SeO₂ (space group P2₁2₁2₁, No. 19)
functional: BEEF-vdW
remark: doubtful: it relaxed to a cell whose proportions differ from the given one's by over 8%
cell volume per atom: 17.1 Å³ per atom
experiment: SeO2 (P42/mbc): volume 14.58 Å³/atom (139 K, diffraction)

MoBr₆ (space group R-3, No. 148), under 4 GPa
functional: sX-LDA
cell volume per atom: 23.8 Å³ per atom

delafossite AgInO2 (space group R-3m)
functional: BLYP
cell volume per atom: 16.0 Å³ per atom
experiment: volume 14.63 Å³/atom (diffraction)

Mn₂Ge (space group P6₃/mmc, No. 194), biaxial ε_∥ = -1%, (0001) plane
functional: OFR2
cell volume per atom: 12.2 Å³ per atom

ordered ScP₀.₂₅As₀.₇₅ (space group Cmmm, No. 65), uniaxial [010] strain of +3%
functional: PET-OMat-S (machine-learned potential)
cell volume per atom: 20.6 Å³ per atom

SnLi₂I₆ (space group R-3, No. 148)
functional: rVV10
cell volume per atom: 34.3 Å³ per atom

Ga₂Hf₈SiGe (space group P422, No. 89)
functional: r²SCAN
cell volume per atom: 19.2 Å³ per atom

B1 BaO
functional: PET-OMAD-S+D3(BJ) (machine-learned potential)
cell volume per atom: 20.3 Å³ per atom

CuTiY (space group P4/nmm, No. 129)
functional: GGA-PBEsol
cell volume per atom: 19.5 Å³ per atom

ZnCsAs (space group C2/m, No. 12)
functional: r²SCAN
cell volume per atom: 33.1 Å³ per atom

AlGa₂P₂As (space group P-3m1, No. 164)
functional: DFT-LDA
cell volume per atom: 16.8 Å³ per atom

HfYN (space group P-6m2, No. 187)
functional: r²SCAN
cell volume per atom: 17.6 Å³ per atom

ZrIrGa5 (space group P4/mmm)
functional: BEEF-vdW
cell volume per atom: 17.7 Å³ per atom

CuCd₂Ti₆ (space group Fmmm, No. 69)
functional: HSE
cell volume per atom: 17.4 Å³ per atom

HfSeH₂ (space group Pmn2₁, No. 31), uniaxial [100] strain of -2%
functional: GGA-PBEsol
cell volume per atom: 11.4 Å³ per atom

PtPdGeSi (space group Pmc2₁, No. 26)
functional: r²SCAN
cell volume per atom: 15.7 Å³ per atom

SnSrN₂ (space group I-42d, No. 122)
functional: GGA-PBEsol
cell volume per atom: 16.7 Å³ per atom

VSiGe (space group P3₂12, No. 153)
functional: LAK
cell volume per atom: 13.7 Å³ per atom

Al₂MgO₄ spinel, uniaxial [110] strain of +1%
functional: MACE-MPA-0 (machine-learned potential)
cell volume per atom: 9.7 Å³ per atom
experiment: unstrained Al2MgO4 (Fd-3m): volume 9.45 Å³/atom (diffraction)

Al₅CuTi₂ (space group Cmmm, No. 65)
functional: PET-MAD-S 1.6 (machine-learned potential)
cell volume per atom: 14.8 Å³ per atom

ZnVNb₄ (space group Amm2, No. 38)
functional: HSE
cell volume per atom: 16.5 Å³ per atom

RuPbTeO₆ (space group P312, No. 149)
functional: vdW-DF2
cell volume per atom: 15.4 Å³ per atom

AgAuTi₄ (space group P4/mmm, No. 123)
functional: GGA-PBEsol
cell volume per atom: 16.6 Å³ per atom

SnTe₂ (space group Pnnm, No. 58)
functional: optPBE-vdW
cell volume per atom: 37.7 Å³ per atom